Q: What does r2SCAN meta-GGA give for In2GaPAs2 (Immm) (at 2 GPa)?
A: The cell volume per atom is 20.5 A^3/atom.

Q: What does GFN1-xTB (tight binding) give for Al4P3As (Cm) (+1.2% biaxial strain in the (001) plane)?
A: The cell volume per atom is 21.7 A^3/atom.

Q: What does SevenNet-0 (machine-learned potential) give for aluminium orthovanadate (P-42_1m)?
A: The cell volume per atom is 9.9 A^3/atom.

Task: estimate the MACE-MPA-0 (machine-learned potential) result for Cs2TaNbO6 (P4/mmm).
Answer: cell volume per atom 14.4 A^3/atom

Task: estimate the DFT (PBEsol) result for ThCo3 (R-3m) (+1% isotropic strain within the (0001) plane).
Answer: cell volume per atom 14.2 A^3/atom

Task: estimate the DFT (PBEsol) result for B2 VMn.
Answer: cell volume per atom 11.4 A^3/atom
When it is measured, the volume is 12.19 Å³/atom (diffraction).

Q: What does WC give for SrSe2 (I4/mmm)?
A: The cell volume per atom is 28.4 A^3/atom.

Task: estimate the r2SCAN meta-GGA result for Ba2TiTaO6 (P4/mmm) (under uniaxial strain of +1.6% in the [001] direction).
Answer: cell volume per atom 13.5 A^3/atom

Task: estimate the r2SCAN meta-GGA result for Nb2W5 (C2/m) (+2% uniaxial strain along [100]).
Answer: cell volume per atom 16.4 A^3/atom

Q: What does PET-OMAD-S (machine-learned potential) give for Ge2C (P3m1)?
A: The cell volume per atom is 14.9 A^3/atom.

Q: What does PET-OMat-S (machine-learned potential) give for fluorite-type Al2Pt (Fm-3m)?
A: The cell volume per atom is 17.6 A^3/atom.
As measured, Al2Pt (Fm-3m) has a volume of 17.20 Å³/atom (diffraction).

Q: What does MACE-MPA-0 (machine-learned potential) give for SnPbSSe (R3m)?
A: The cell volume per atom is 27.6 A^3/atom.